Computed values

Q: What does HSE06 hybrid DFT give for Ti6Hf5CoYCa3O28 (P1, #1)?
A: The calculated least direct gap is 4.24 eV and the calculated band gap with spin-orbit coupling is 4.16 eV.

Q: What does HSE06+D3 give for thionyl difluoride (Cm, #8)?
A: The formation energy is -1.57 eV per atom.

Q: What does r2SCAN meta-GGA give for LaBa4O4 (I4/m, #87)?
A: The formation energy is -2.43 eV per atom.

Task: estimate the SCAN result for CuGeSi3 (P-3m1, #164).
Answer: density 3.96 g/cm³ and states at Fermi level 0.06 per eV per atom

Q: What does r2SCANh give for 3R-RhCuO2?
A: The volume is 11.6 Å³ per atom.
When it is measured, the volume is 11.71 Å³/atom (diffraction).

Task: estimate the r2SCAN meta-GGA result for a (10-11)-oriented PbBa2 surface (P63/mmc, #194).
Answer: surface energy 0.48 J/m²

Task: estimate the r2SCAN meta-GGA result for the (114) surface of Ni4SiB (Pnma) (no spin).
Answer: surface energy 2.05 J/m²

Task: estimate the r2SCAN meta-GGA result for Chevrel-phase Mo3MgSe4 (P-1, #2).
Answer: bulk modulus 59 GPa

Task: estimate the r2SCAN meta-GGA result for a (2 1 3)-oriented yttrium palladium borocarbide surface (I4/mmm, #139).
Answer: work function 3.80 eV

Task: estimate the optB86b-vdW result for Ba17O16 (I4/m).
Answer: formation energy -2.65 eV per atom

Task: estimate the Boltzmann equation in PET-OMat, on a structure that the potential relaxed and DFT didn't result for iron(III) antimonate (I41md, #109) (temperature: 300).
Answer: mean lattice thermal conductivity at 300 K by the Boltzmann equation in a learned potential 20.07 W/(m K), lattice thermal conductivity in its best direction at 300 K by the Boltzmann equation in a learned potential 25.02 W/(m K), lattice thermal conductivity in its worst direction at 300 K by the Boltzmann equation in a learned potential 17.60 W/(m K), ratio of the best direction's lattice thermal conductivity to the worst's at 300 K by the Boltzmann equation in a learned potential 1.42, mean lattice thermal conductivity with one isotope of each element at 300 K by the Boltzmann equation in a learned potential 20.18 W/(m K) and mean width of the phonons, as a share of their frequency, at 300 K by the Boltzmann equation in a learned potential 1.12 %

Task: estimate the r2SCAN+rVV10 result for NiAs-type magnesium telluride (P63/mmc, #194).
Answer: lattice thermal conductivity in its best direction at 300 K by the Boltzmann equation in r2SCAN 3.75 W/(m K)

Q: What does r2SCAN meta-GGA give for ScY3Si4O14 (P2, #3) (temperature: 300)?
A: The lattice thermal conductivity in its best direction at 300 K by the Boltzmann equation in r2SCAN is 7.70 W/(m K), the mean lattice thermal conductivity with one isotope of each element at 300 K by the Boltzmann equation in r2SCAN is 6.45 W/(m K), the share of the heat-carrying phonons' scattering that is by four-phonon collisions at 300 K by the Boltzmann equation in r2SCAN is 9.7 %, the free path beyond which half of the heat is carried at 300 K by the Boltzmann equation in r2SCAN is 51.8 nm, the lattice thermal conductivity along a at 300 K by the Boltzmann equation in r2SCAN is 7.61 W/(m K) and the lattice thermal conductivity along b at 300 K by the Boltzmann equation in r2SCAN is 4.72 W/(m K).

Task: estimate the r2SCAN meta-GGA result for Rh5Ga3O12 (R3, #146) (temperature: 300).
Answer: lattice thermal conductivity in its best direction at 300 K by the Boltzmann equation in r2SCAN 24.33 W/(m K), mean lattice thermal conductivity with one isotope of each element at 300 K by the Boltzmann equation in r2SCAN 24.15 W/(m K), share of the heat-carrying phonons' scattering that is by four-phonon collisions at 300 K by the Boltzmann equation in r2SCAN 3.5 %, free path beyond which half of the heat is carried at 300 K by the Boltzmann equation in r2SCAN 133.1 nm, lattice thermal conductivity along a at 300 K by the Boltzmann equation in r2SCAN 23.89 W/(m K) and lattice thermal conductivity along b at 300 K by the Boltzmann equation in r2SCAN 23.89 W/(m K)

Task: estimate the r2SCAN meta-GGA result for PON (Cc).
Answer: magnetic moment 0.00 μB per atom

Q: What does r2SCAN meta-GGA give for the (110) surface of Co2Fe4TeSe5 (Pmm2)?
A: The surface energy is 0.79 J/m².

Q: What does r2SCAN+U give for Cu5V2O10 (P21/c)?
A: The lowest optical vibration is 35 cm⁻¹.

Q: What does r2SCAN meta-GGA give for a (10-14)-oriented Ti16La2Ba13O48 surface (R3m, #160)?
A: The surface energy is 1.32 J/m².

Q: What does r2SCAN meta-GGA give for SnZn16P12 (C2/c, #15)?
A: The formation energy is -0.24 eV per atom.

Q: What does r2SCAN meta-GGA give for yttrium tungstate (P-1, #2)?
A: The Debye mean of the sound speeds is 2.47 km/s, the highest sound speed in any direction is 5.29 km/s, the lowest sound speed in any direction is 1.67 km/s, the acoustic impedance of a polycrystal is 27.5 MRayl and the least lattice thermal conductivity at 300 K by Cahill's model is 0.79 W/(m K).

Q: What does r2SCAN meta-GGA give for TiMgDy2O6 (R3m, #160)?
A: The formation energy is -3.38 eV per atom.

Q: What does HSE06 hybrid DFT give for Cs2(NO3)(N3) (Pmc21)?
A: The calculated least direct gap is 3.85 eV and the calculated band gap with spin-orbit coupling is 3.75 eV.

Q: What does r2SCAN meta-GGA give for Zr2Hf2HgSr2BaO12 (C2, #5)?
A: The shear modulus is 88 GPa and the Young's modulus is 225 GPa.

Task: estimate the r2SCAN+rVV10 result for Hg2Sn17 (Fd-3m).
Answer: formation energy 0.03 eV per atom